Al3PAsSb in Cm / DFT-HSE06 / CBM effective mass 0.32 m_e
ordered Sn0.5Ge0.5As in Cm / r2SCAN+D3(BJ) / harmonic mean of the directional hole effective masses 0.200 m_e / highest zone-center phonon frequency of the computed cell 276.1 cm⁻¹ / energy relative to the composition-weighted average of GeAs and SnAs in their C2/m forms 17.10 meV/atom
RbNaCdO2 in C2/m / DFT-PBEsol (remark: doubtful) / harmonic mean of the directional hole effective masses 2.538 m_e
Ta2O5 in Pmmn, -3% isotropic strain within the (001) plane / DFT-r2SCAN / lowest zone-center optical phonon frequency (negative if imaginary) 19.58 cm⁻¹
RbNaPtF6 in P312 / SOGGA (remark: doubtful) / harmonic mean of the directional hole effective masses 8.196 m_e
NaAgTe in F-43m / DFT-PBEsol / bulk modulus B 37 GPa
ScZrTaO6 in P42nm, -2.4% isotropic strain within the (001) plane / MACE-MPA-0+D3(BJ) (machine-learned potential) (remark: without LO-TO splitting) / top zone-centre optical mode 850 cm⁻¹
Sr2CdSi in Amm2 / MS2 / electronic DOS in a window of about ±0.2 eV centered on the Fermi energy 0.614 states/eV per atom / mean carrier speed at the Fermi energy 2.595 10⁵ m/s
ordered AgAl0.5Ga0.5S1.5Te0.5 in P1 / r2SCAN0 / cell volume per atom 23.4 Å³ per atom
Cr4Ru in I4/m, -2% biaxial strain in the (001) plane / DFT-HSE06 / calculated band gap 0.00 eV
Ca2IrRhN2 in Pmmm / DFT-r2SCAN / lowest zone-center optical phonon frequency (negative if imaginary) 81.49 cm⁻¹
TiNbAu in P-3m1 / DFT-r2SCAN / electronic DOS in a window of about ±0.2 eV centered on the Fermi energy 0.633 states/eV per atom / direction-averaged Drude plasma frequency 2.506 eV / basal-plane Drude plasma energy ħω_p 2.450 eV / intraband plasma frequency ω_p (E ∥ c) 2.616 eV / orientationally averaged ρλ figure of merit 22.27 10⁻¹⁶ Ω m² / in-plane ρ_0 × λ (⊥ c) 20.66 10⁻¹⁶ Ω m²
LiMgPtP in F-43m / PET-MAD-S 1.6 (machine-learned potential) / longitudinal wave speed c_L in a polycrystal 3.635 km s⁻¹ / polycrystalline shear wave velocity 0.872 km s⁻¹ / Debye temperature from elastic constants 122.4 K
Lu3InS6 in R3 / SCAN+rVV10 / enthalpy of formation -1.92 eV per atom
ZrSe5 in Cmcm / r2SCAN+D3(BJ) / a 3.705 Å / b 13.78 Å / unit-cell parameter c 12.34 Å / crystallographic density D_x 5.124 g/cm3 / mean nearest-neighbor separation 2.542 Å / average distance between Zr and its 8 nearest neighbours 2.740 Å
SnHfO3 in R3m, starting from the R3m structure / DFT-PBEsol / enthalpy of formation -2.56 eV per atom
Sc2InAl3N6 in P-3m1, +1.6% isotropic strain within the (0001) plane / DFT-r2SCAN / ε_zz (z normal to the (0001) plane) -0.552 %
Ag3Au2Zn in P4/mmm / BLYP / enthalpy of formation -0.05 eV per atom
3C-AlN, -1.5% isotropic strain within the (001) plane / DFT (LDA) / calculated minimum direct band gap 4.377 eV; vs experiment: AlN (F-43m): smallest direct gap = 5.93 eV (film, spectroscopic ellipsometry)
Sr2CaRuO6 in I4/m / r2SCAN+D3(BJ)-ATM / electronic DOS in a window of about ±0.2 eV centered on the Fermi energy 0.309 states/eV per atom / degree of spin polarisation around E_F 99.99 % / maximum local spin moment 1.205 μB
ordered Ge0.5SiSn0.5PbC2 in P1, -0.5% uniaxial strain parallel to [001] / DFT-r2SCAN / cell volume per atom 16.1 Å³ per atom
Al4N3P in Pm / DFT-HSE06 / cell volume per atom 12.4 Å³ per atom
TiCuZnIn in F-43m / DFT-r2SCAN / crystallographic density D_x 7.723 g/cm3 / mean nearest-neighbor separation 2.731 Å / a 6.306 Å / mean bond length between the Cu site and its 8 nearest neighbours 2.731 Å
9R-BaRuO3 in R-3m, -3.6% uniaxial strain along [11-20], other dimensions held / DFT-r2SCAN (remark: without LO-TO splitting) / top zone-centre optical mode 694 cm⁻¹; vs experiment: unstrained BaRuO3 (9-layer polytype, R-3m): highest zone-centre phonon = 625 cm⁻¹ (single crystal, 300 K, Raman scattering)